Relaxed structures from a DFT study of α-Ga2O3 (R-3c) with Mo on 6.25% of the Ga sites (2.6×10²¹ cm⁻³); periodic array of neutral dopants, at the undoped r2SCAN lattice

They can include metastable forms, forms that only their symmetry keeps from distorting, and reference structures, such as a clean host or a free molecule. Many lattices were held, and may come from another functional.

A doped cell (Ga15MoO24, net moment 3 μB), relaxed in r2SCAN on the undoped crystal's lattice:
{"group": "R3", "cell": {"a": 9.971, "c": 13.444}, "sites": [["Ga", "3a", 0, 0, 0.1439], ["Ga", "3a", 0, 0, 0.3542], ["Ga", "3a", 0, 0, 0.641], ["Ga", "9b", 0.0012, 0.5002, 0.8557], ["Ga", "9b", 0.0047, 0.5029, 0.1453], ["Ga", "9b", 0.1661, 0.335, 0.6888], ["Ga", "9b", 0.1676, 0.8314, 0.979], ["Mo", "3a", 0, 0, 0.8514], ["O", "9b", 0.0007, 0.151, 0.2501], ["O", "9b", 0.0134, 0.1793, 0.5829], ["O", "9b", 0.0149, 0.3346, 0.0851], ["O", "9b", 0.0151, 0.6808, 0.5821], ["O", "9b", 0.0158, 0.834, 0.0831], ["O", "9b", 0.1573, 0.4746, 0.5868], ["O", "9b", 0.1585, 0.1561, 0.7466], ["O", "9b", 0.1686, 0.6832, 0.083]]}
